Calculated properties

HSE06 predicts that trigonal ScInAlN3 [P3m1, no. 156] has a calculated largest energy gap near the Fermi level of 2.054 eV and a calculated ε(lowest unoccupied) − ε(highest occupied) of 2.054 eV.

HSE06 predicts that a substitutional W impurity at the Cr site (site 1 of 2) in triclinic silver(I) dichromate (Ag2Cr2O7) [P-1, no. 2] (1 in 8) (remark: doubtful: the cells may differ in a second way, such as a distortion that only some of them made, so their differences needn't come from the stated change) has a calculated largest energy gap near the Fermi level of 2.330 eV and a calculated ε(lowest unoccupied) − ε(highest occupied) of 2.330 eV.

HSE03 gives a freestanding sheet of zinc indium selenide (ZnIn2Se4) (remark: doubtful) a calculated largest energy gap near the Fermi level of 0.612 eV.

sX-LDA predicts that a substitutional Br impurity at the Cl site in trigonal Cs2LiRhCl6 [P-3m1, no. 164] (1 in 18) has a calculated largest energy gap near the Fermi level of 3.493 eV and a calculated ε(lowest unoccupied) − ε(highest occupied) of 3.493 eV.

HSE06 gives neutral antisite Ta on the Ge sublattice (site 1 of 2) in tetragonal ScGe2TaO8 [I-4, no. 82] (24-atom cell) a calculated largest energy gap near the Fermi level of 3.790 eV, a calculated ε(lowest unoccupied) − ε(highest occupied) of 1.133 eV, a total magnetization of the cell of 1 μ_B and a max. atomic spin moment ms of 0.508 μ_B.

HSE06 predicts that a neutral Pt vacancy (next to 5 S and 1 Te) in a sheet of Pt3TeS5 (27-atom cell) has a calculated largest energy gap near the Fermi level of 0.915 eV and a calculated ε(lowest unoccupied) − ε(highest occupied) of 0.915 eV.

r2SCANh predicts that a substitutional As impurity at the Ge site in thortveitite-type scandium pyrogermanate (1 in 8) has a calculated largest energy gap near the Fermi level of 3.118 eV, a calculated ε(lowest unoccupied) − ε(highest occupied) of 1.584 eV, a total magnetization of the cell of 1 μ_B and a max. atomic spin moment ms of 0.220 μ_B.

PBEsol predicts that a neutral In vacancy (site 4 of 5) in In5GaP3As3 [Cm] (36-atom cell) has a calculated largest energy gap near the Fermi level of 0.260 eV and a calculated ε(lowest unoccupied) − ε(highest occupied) of 0.000 eV.

HISS predicts that cubic TiVRhGa [F-43m, no. 216] has a calculated largest energy gap near the Fermi level of 1.100 eV, a calculated ε(lowest unoccupied) − ε(highest occupied) of 1.100 eV and a max. atomic spin moment ms of 2.593 μ_B.

HSE06 gives a neutral B self-interstitial in monoclinic InAl2B3N6 [Cm, no. 8] (36-atom cell) a calculated largest energy gap near the Fermi level of 1.124 eV, a calculated ε(lowest unoccupied) − ε(highest occupied) of 0.291 eV, a total magnetization of the cell of 1 μ_B and a max. atomic spin moment ms of 0.165 μ_B.

r²SCAN predicts that Ga2AlN3 [P3m1] has a calculated largest energy gap near the Fermi level of 2.888 eV and a calculated ε(lowest unoccupied) − ε(highest occupied) of 2.888 eV. When Ga2AlN3 (alloy, P63mc) is measured, the band gap is 4.09 eV (film, photoluminescence peak).

optB88-vdW gives a neutral Se vacancy (site 2 of 4) in hexagonal Ga3AlSe4 [P6_3mc, no. 186] (48-atom cell) a calculated largest energy gap near the Fermi level of 0.563 eV and a calculated ε(lowest unoccupied) − ε(highest occupied) of 0.563 eV.

HSE06+D3(BJ) predicts that neutral antisite S on the N sublattice (site 2 of 3) in triclinic VS2N3Br2 [P-1, no. 2] (32-atom cell) (remark: doubtful: the cells may be in different spin or electronic states, so their differences needn't come from the stated change) has a calculated largest energy gap near the Fermi level of 1.449 eV and a calculated ε(lowest unoccupied) − ε(highest occupied) of 1.449 eV.

HSE06 predicts that Cr substituting for Cu in MgCu2SiS4 [Pmn21] (1 in 8) has a calculated largest energy gap near the Fermi level of 2.067 eV, a calculated ε(lowest unoccupied) − ε(highest occupied) of 2.067 eV, a total magnetization of the cell of 5 μ_B and a max. atomic spin moment ms of 3.999 μ_B. In experiments on undoped MgCu2SiS4 (Pmn21), the band gap is 3.2 eV (powder, UV/Vis/NIR diffuse reflectance).

r2SCAN+rVV10 gives a substitutional Ge impurity at the P site in monoclinic NaAlPO4F [C2/c, no. 15] (1 in 4) a calculated largest energy gap near the Fermi level of 5.735 eV and a calculated ε(lowest unoccupied) − ε(highest occupied) of 0.223 eV.

HSE06 gives a substitutional Sn impurity at the Se site in alpha-germanium monoselenide (1 in 16) a calculated largest energy gap near the Fermi level of 0.381 eV and a calculated ε(lowest unoccupied) − ε(highest occupied) of 0.381 eV. Measurements on undoped GeSe (Pnma) find a band gap of 1.0 eV (single crystal, optical absorption).

HSE12 predicts that a substitutional Cu impurity at the Ni site in cubic Ba2IrNiO6 [Fm-3m, no. 225] (1 in 4) has a calculated largest energy gap near the Fermi level of 0.713 eV, a calculated ε(lowest unoccupied) − ε(highest occupied) of 0.000 eV, a total magnetization of the cell of 19 μ_B and a max. atomic spin moment ms of 1.780 μ_B.

HSE06 gives Hg3Zn5S7Se [P3m1] a calculated largest energy gap near the Fermi level of 1.367 eV and a calculated ε(lowest unoccupied) − ε(highest occupied) of 1.367 eV.

DD-r2SCANH gives a neutral B vacancy in monoclinic CsBC4N4 [C2/c, no. 15] (40-atom cell) a calculated largest energy gap near the Fermi level of 5.418 eV, a calculated ε(lowest unoccupied) − ε(highest occupied) of 3.318 eV, a total magnetization of the cell of 1 μ_B and a max. atomic spin moment ms of 0.176 μ_B.

HSE06+D3(BJ) gives a substitutional Cd impurity at the Al site in monoclinic AlSBr [C2/m, no. 12] (1 in 12) a calculated largest energy gap near the Fermi level of 3.280 eV, a calculated ε(lowest unoccupied) − ε(highest occupied) of 1.021 eV, a total magnetization of the cell of 1 μ_B and a max. atomic spin moment ms of 0.465 μ_B.

DD-r2SCANH predicts that KGdTe2 [R-3m] (remark: doubtful: the k-points may have missed a band edge, or a crossing of bands) has a calculated largest energy gap near the Fermi level of 2.679 eV and a calculated ε(lowest unoccupied) − ε(highest occupied) of 2.679 eV.

DD-r2SCANH predicts that a substitutional Nb impurity at the Ta site in wolframite indium tantalate (1 in 4) has a calculated largest energy gap near the Fermi level of 6.040 eV and a calculated ε(lowest unoccupied) − ε(highest occupied) of 6.040 eV.

r2SCAN0 gives a substitutional Li impurity at the Si site in beta-yttrium pyrosilicate [C2/m, no. 12] (1 in 6) a calculated largest energy gap near the Fermi level of 3.102 eV, a calculated ε(lowest unoccupied) − ε(highest occupied) of 2.558 eV, a total magnetization of the cell of 3 μ_B and a max. atomic spin moment ms of 0.796 μ_B.

GW (G0W0 from PBE) gives Br substituting for Cl (site 3 of 3) in Pb2PdCl6 [P21/c] (4.17% Br) a calculated largest energy gap near the Fermi level of 3.019 eV and a calculated ε(lowest unoccupied) − ε(highest occupied) of 3.019 eV.